{"compound": "As2BiCa4Cd2Sb", "space_group": "Cm, #8", "method": "r²SCAN", "E_form [eV per atom]": -1.00}
{"compound": "ErHS", "space_group": "P-6m2, #187", "method": "r²SCAN", "cell volume per atom [Å^3/atom]": 14.6}
{"compound": "Rb2KAg3Sb2", "space_group": "R-3m", "system": "+2% biaxial strain in the (10-10) plane", "method": "r²SCAN", "lattice parameter a [angstrom]": 6.290, "unit-cell edge length c [angstrom]": 23.37, "mass per unit volume [g/cm^3]": 4.742, "⟨dNN⟩ [angstrom]": 3.109, "shortest Rb–X distance (X in the first shell) [angstrom]": 3.642, "longest Rb–X distance (X = first-shell neighbor) [angstrom]": 4.121}
{"compound": "cesium silver palladium selenide CsAgPdSe2", "space_group": "Imm2, #44", "method": "HSE06", "cell volume per atom [Å^3/atom]": 30.5}
{"compound": "Ti-Co-Cu compound Ti3Co2Cu", "space_group": "P-3m1, #164", "method": "EAM (force field)", "bulk elastic modulus [GPa]": 124}
{"compound": "V-Co-Ni compound VCo3Ni2", "space_group": "C2/m, #12", "method": "r²SCAN", "remark": "doubtful", "near-Fermi-level density of states (DOS, window half-width ≈ 0.2 eV) [states/eV per atom]": 0.914, "electron spin polarization in an energy window around EF [%]": -55.14, "highest spin moment of any atom [μB]": 1.615}
{"compound": "PtS6Se2Zr3", "space_group": "P3m1, #156", "system": "(0001)-plane biaxial strain: -4.5%, cell clamped out of plane", "method": "B3PW91", "computed band gap [eV]": 0.93}
{"compound": "scandium iridium ruthenium boride ScIrRuB2", "space_group": "I-4m2, #119", "method": "HSE06", "near-Fermi-level density of states (DOS, window half-width ≈ 0.2 eV) [states/eV per atom]": 0.168, "VRH shear modulus G [GPa]": 82.94, "VRH-averaged elastic modulus E [GPa]": 204.8, "elastic stiffness coefficient c11 [GPa]": 361.0, "elastic stiffness coefficient c12 [GPa]": 136.3, "elastic stiffness coefficient c13 [GPa]": 93.39}
{"compound": "Se6Sn2Te", "space_group": "P-31m, #162", "method": "rev-vdW-DF2", "cell volume per atom [Å^3/atom]": 26.8}
{"compound": "NdNi4Cu", "space_group": "Cmmm", "system": "+0.75% biaxial strain in the (001) plane", "method": "GGA-PBEsol", "highest spin moment of any atom [μB]": 2.920, "half-trace of the in-plane stress tensor (compression negative) [GPa]": 1.786}
{"compound": "nickel tantalum fluoride NiTaF6", "space_group": "P4/mmm, #123", "system": "P4/mmm chemical order, 33% hetero-pairs", "method": "HSE06", "net magnetic moment μ [μ_B/atom]": 0.25}
{"compound": "rubidium iron fluoride Rb2FeF5", "space_group": "P4/mmm, #123", "system": "ε = +3% along [001], all other strain components zero", "method": "GGA-PBEsol", "net magnetic moment μ [μ_B/atom]": 0.00}
{"compound": "Ni-In compound Ni3In2", "space_group": "P-3m1, #164", "method": "WC", "cell volume per atom [Å^3/atom]": 15.3}
{"compound": "fcc Al", "method": "EAM (force field)", "VRH shear modulus G [GPa]": 32.25, "VRH-averaged elastic modulus E [GPa]": 85.41, "total-energy difference E − E_Pm-3n [meV atom⁻¹]": -1.36, "ν_VRH": 0.324, "longitudinal sound speed in the polycrystalline material [km/s]": 6.735, "shear sound speed (polycrystalline) [km/s]": 3.434, "measured": "shear modulus = 25.5 GPa (polycrystal, 293 K), Young's modulus = 69 GPa (293 K), Poisson's ratio = 0.33 (cast), longitudinal speed of sound = 6.42 km/s (298 K), transverse speed of sound = 3.1 km/s (273 K)"}
{"compound": "CH3F2NOS", "space_group": "P-1, #2", "system": "(100)-plane biaxial strain: +2%, cell clamped out of plane", "method": "MACE-MPA-0+D3(BJ) (machine-learned potential)", "remark": "doubtful: it relaxed to a cell whose proportions differ from the given one's by over 8%", "strain energy per atom [meV atom⁻¹]": 0.839, "half-trace of the in-plane stress tensor (compression negative) [GPa]": 0.502}
{"compound": "F6GeNaTl", "space_group": "F-43m, #216", "method": "GGA-PBEsol", "E_form [eV per atom]": -2.47}
{"compound": "Co4ZnGaN2", "space_group": "P-6m2", "method": "r²SCAN", "mass per unit volume [g/cm^3]": 8.247, "⟨dNN⟩ [angstrom]": 2.069, "lattice parameter a [angstrom]": 2.746, "unit-cell edge length c [angstrom]": 12.30, "mean distance between the cobalt site and the 3 closest atoms [angstrom]": 1.909}
{"compound": "Cr-Pd-Au compound CrPd6Au2", "space_group": "C2/m, #12", "method": "GGA-PBEsol", "remark": "not the ground state", "near-Fermi-level density of states (DOS, window half-width ≈ 0.2 eV) [states/eV per atom]": 1.240, "electron spin polarization in an energy window around EF [%]": 42.80, "highest spin moment of any atom [μB]": 2.993}
{"compound": "4H-ZnS", "space_group": "P63mc", "system": "+2% uniaxial strain along [0001]", "method": "GGA-PBEsol", "remark": "without LO-TO splitting", "ω_max(Γ) [1/cm]": 331, "measured": "unstrained ZnS (F-43m): highest zone-centre phonon = 277 cm⁻¹ (Raman scattering at room temperature)"}
{"compound": "ordered In0.5Ga0.5P", "space_group": "P3m1, #156", "system": "(0001)-plane biaxial strain: -3%", "method": "GGA-PBEsol", "cell volume per atom [Å^3/atom]": 21.7}
{"compound": "BeCu2GeTe4", "space_group": "I-4, #82", "method": "PET-OMAD-S+D3(BJ) (machine-learned potential)", "E_form [eV per atom]": -0.04}
{"compound": "ScGaN2", "space_group": "R-3m", "system": "on the lattice of InGaN2", "method": "GW (G0W0 from HSE06)", "computed band gap [eV]": 2.69}
{"compound": "Cd2CrAlO5", "space_group": "Ima2", "method": "r²SCAN", "net magnetic moment μ [μ_B/atom]": 0.33}
{"compound": "Hg4Se2Te3Zn", "space_group": "I-4m2, #119", "method": "Stillinger-Weber (force field)", "lowest ω_opt(Γ) (< 0 if imaginary) [1/cm]": 30.86}